DFT results

formula  space group  system  method  remark  result  lab value
V2Pt3  Cmcm  -  r²SCAN  -  volume 14 Å³ per atom  -
Sr5B3O9F  Cm  -  r²SCAN  -  volume 15 Å³ per atom  Sr5B3O9F (Pnma): volume = 13.86 Å³/atom (diffraction)
RbZn4P3  R-3m  -  PBEsol  -  volume 20 Å³ per atom  RbZn4P3 (P4/mmm): volume = 20.74 Å³/atom (200 K, diffraction)
Fe3Ni  Cmmm  -  LDA  -  orbital moment of the most magnetic element 0.049 μB  -
CsVSe2  C2/c  AFM, alternating (110) planes  mBEEF  -  density of states within about 0.4 eV of the Fermi level 0.503 states/eV per atom; largest spin moment on one atom 2.055 μB  -
HfPtS3Te  P3m1  under uniaxial strain of +3% in the [0001] direction  HSE12s  doubtful: the result may have an error that comes from the set-up or the analysis  reflectance at 589 nm 43.44 %; refractive index at 589 nm 4.309; extinction coefficient at 589 nm 1.512  -
ordered InP0.375Sb0.625  P3m1  -  BEEF-vdW  -  volume 33 Å³ per atom  -
Sr2FeAsO6  I4/m  ferromagnetic order  LDA+U  -  largest spin moment on one atom 4.044 μB  -
Ca2HfS2Se2  I4/mmm  -  N12-SX  -  theoretical smallest direct gap 1.183 eV  -
Zr3Ta5N6  C2/m  same cell size and shape as Ta5Nb3N6  AM05  -  density of states within about 0.4 eV of the Fermi level 0.418 states/eV per atom  -
Ga3Al2P4As  R3m  +1.5% biaxial strain in the (0001) plane, other dimensions held  GFN1-xTB (tight binding)  -  energy relative to the unstrained cell 4.956 meV/atom; mean in-plane stress, positive in tension 2.293 GPa  -
Re2MoTe6  P-6m2  -  optPBE-vdW  -  volume 28 Å³ per atom  -
Ca2CuO3  Immm  -  WC  -  theoretical band gap 0.0 eV  band gap = 1.7 eV (electron spectroscopy)
InCuO  R-3m  -  PBEsol  -  formation energy -0.4 eV per atom  -
BaNiO2  P3_121  ↑↑↓ spin order  r2SCANh  -  theoretical band gap 2.0 eV  -
RuCo6  C2/m  +1% (100) biaxial strain  MACE-MPA-0 (machine-learned potential)  -  energy relative to the unstrained cell 2.142 meV/atom; mean in-plane stress, positive in tension 2.942 GPa  -
ordered MgMnS1.5Se0.5  Cm  under uniaxial strain of +1% in the [001] direction  PBEsol  -  largest spin moment on one atom 4.086 μB; energy relative to the unstrained cell 0.369 meV/atom; uniaxial stress, positive in tension 0.570 GPa  -
La3TiO4Cl5  Pnma  -1% (100) biaxial strain  r2SCAN+D3(BJ)  -  volume 19 Å³ per atom  -
Cs2ScAgCl6  Fm-3m  -  HSE06  -  volume 29 Å³ per atom  -
Al3As2Sb  Immm  -  HSE06  -  elastic Debye temperature 353.6 K  -
ordered CaMgSi0.75Ge0.25  I4mm  +1.5% equibiaxial strain in (001), other strain components zero  HSE06  -  theoretical band gap 0.5 eV  -
Ru3Co3Ni  I4mm  -  MACE-MPA-0 (machine-learned potential)  -  formation energy 0.2 eV per atom  -
PdIn2  I4/mcm  -  HSE12s  -  theoretical band gap 0.0 eV  -
ordered Mg0.125Hg0.875O  Cm  -  r²SCAN  -  hole mass (harmonic mean over directions) 1.685 m_e  -
AuPd2AgSn2  P3m1  -  PBEsol  without LO-TO splitting  highest zone-center phonon frequency 160 cm⁻¹  -
Ba4As2O  I4mm  -  B3LYP  -  theoretical band gap 1.7 eV  -
NbSnPt2S8  P2/m  -  revTPSS  doubtful: it includes the strain energy of another functional's geometry  formation energy -0.5 eV per atom  -
ordered CdS0.2Te0.8  Imm2  -  PBEsol  -  shear modulus (Hill average) 14.63 GPa; Young's modulus (Hill average) 39.55 GPa; Poisson's ratio (Hill average) 0.351; longitudinal speed of sound in a polycrystal 3.341 km/s; transverse speed of sound in a polycrystal 1.600 km/s  -
CuCoSnSe4  Imma  -  PBEsol  -  formation energy -0.3 eV per atom  -
C5H7I2N5  Pnma  -  TASK  -  hole mass (harmonic mean over directions) 5.067 m_e  -
AuSbAs  P2_13  under 4 GPa pressure  N12  -  reflectance at 589 nm 63.39 %; refractive index at 193 nm 1.127; extinction coefficient at 193 nm 2.089  -
AlBN2  P3m1  -0.75% (0001) biaxial strain  PBEsol  -  volume 8 Å³ per atom  -